Calculated properties

orthorhombic CoMnNiPt (Pmmm, orthorhombic), biaxially strained by +1.5% in the (001) plane
functional: GGA-PBE
average volume per atom: 12.9 Å3/atom

rhombohedral Ag3AsSe3 (R3c, rhombohedral)
functional: PET-OMat-S+D3(BJ) (machine-learned potential)
average volume per atom: 22.1 Å3/atom
experimental value: volume 23.06 Å³/atom (diffraction)

orthorhombic SSeSn2 (Pmm2, orthorhombic), +0.75% [001] uniaxial strain
functional: GGA-PBE
average volume per atom: 27.0 Å3/atom

rock salt NSc (Fm-3m, cubic)
functional: GGA-PBEsol
average volume per atom: 11.1 Å3/atom
experimental value: volume 11.46 Å³/atom (diffraction)

Al2NP (R3m), -2.4% biaxial strain in the (0001) plane
functional: TPSS
average volume per atom: 14.6 Å3/atom

PdAu2In3 (R3m), +1% biaxial strain in the (0001) plane
functional: PET-MAD-S 1.6 (machine-learned potential)
average volume per atom: 22.3 Å3/atom

tetragonal AgInLa2Sb4 (P-4m2, tetragonal), at 6 GPa
functional: r²SCAN
average volume per atom: 25.6 Å3/atom

CuAu-ordered AsGa2P, +0.5% [001] uniaxial strain
functional: GGA-PBEsol
average volume per atom: 21.4 Å3/atom

trigonal CN5Ta5Zr (P3m1, trigonal)
functional: PET-MAD-S 1.6 (machine-learned potential)
average volume per atom: 10.9 Å3/atom

cubic AgLi3 (Fm-3m, cubic), biaxially strained by +0.8% in the (001) plane
functional: MACE-MPA-0 (machine-learned potential)
average volume per atom: 17.2 Å3/atom

orthorhombic Al4Mn2NiZn (Pmmm, orthorhombic), biaxially strained by -1.5% in the (001) plane
functional: GGA-PBE
average volume per atom: 13.3 Å3/atom

tetragonal Ca2O6RuTi (P4/mmm, tetragonal)
functional: MACE-MPA-0 (machine-learned potential)
average volume per atom: 11.9 Å3/atom

wurtzite GaSb (P6_3mc, hexagonal)
functional: LDA
average volume per atom: 28.0 Å3/atom

rhombohedral AsIn2N (R3m, rhombohedral), biaxially strained by +0.8% in the (0001) plane
functional: MACE-MPA-0 (machine-learned potential)
average volume per atom: 22.6 Å3/atom

AuCuI2 (R3m), at 1.5 GPa
functional: GGA-PBE
average volume per atom: 30.1 Å3/atom

rhombohedral B3P4Sb (R3m, rhombohedral), at 3 GPa
functional: GGA-PBE
average volume per atom: 14.4 Å3/atom

triclinic AlGaInSb3 (P1, triclinic), Cm ordered phase, 71% dissimilar pairs
functional: r²SCAN
average volume per atom: 31.1 Å3/atom

WMoTe4 (P-6m2)
functional: PBE+rVV10L
average volume per atom: 25.5 Å3/atom

gamma-GaSe (R3m), -1% biaxial strain in the (0001) plane
functional: PBE+D3(BJ)
average volume per atom: 24.1 Å3/atom
experimental value: unstrained GaSe (P63/mmc): volume 24.13 Å³/atom (diffraction)

delafossite CuN2Ta
functional: MACE-MPA-0+D3(BJ) (machine-learned potential)
average volume per atom: 12.5 Å3/atom
experimental value: volume 12.38 Å³/atom (293 K, diffraction)

Hf4ZrCN4 (R3m), -2% biaxial strain in the (0001) plane
functional: GGA-PBE
average volume per atom: 11.7 Å3/atom

orthorhombic Hf2O8VW (Cmmm, orthorhombic)
functional: GGA-PBEsol
average volume per atom: 11.7 Å3/atom

bunsenite (NiO), biaxially strained by +1.2% in the (001) plane
functional: rigid-ion Morse (force field)
remark: not the ground state
average volume per atom: 9.3 Å3/atom
experimental value: unstrained NiO (Fm-3m): volume 9.08 Å³/atom (diffraction)

monoclinic Co2HfSi2Ti (P2_1/m, monoclinic)
functional: PET-OMat-S (machine-learned potential)
average volume per atom: 13.8 Å3/atom

Zn5S2Se2Te (R3m)
functional: PET-OMat-S (machine-learned potential)
average volume per atom: 23.4 Å3/atom

monoclinic In3Mg3Si2 (Pm, monoclinic), biaxially strained by -2.4% in the (001) plane
functional: PET-MAD-S 1.6 (machine-learned potential)
average volume per atom: 21.8 Å3/atom

rhombohedral MoO6Ta3 (R3, rhombohedral), -0.5% [0001] uniaxial strain
functional: PET-MAD-S 1.6 (machine-learned potential)
average volume per atom: 11.3 Å3/atom

hexagonal Co6Ge3Si3Zr (P-6m2, hexagonal), biaxially strained by +0.8% in the (0001) plane
functional: SevenNet-0 (machine-learned potential)
average volume per atom: 12.9 Å3/atom

rhombohedral Hg2SeTe (R3m, rhombohedral)
functional: optB88-vdW
average volume per atom: 33.5 Å3/atom

tetragonal O6Pb2ScTa (P4/mmm, tetragonal)
functional: SevenNet-0 (machine-learned potential)
average volume per atom: 13.8 Å3/atom

hexagonal Mg2PbPt (P6_3/mmc, hexagonal), at 1 GPa
functional: GGA-PBEsol
average volume per atom: 20.1 Å3/atom

monoclinic Co4GeSi3 (P2_1, monoclinic)
functional: SevenNet-l3i5 (machine-learned potential)
average volume per atom: 12.0 Å3/atom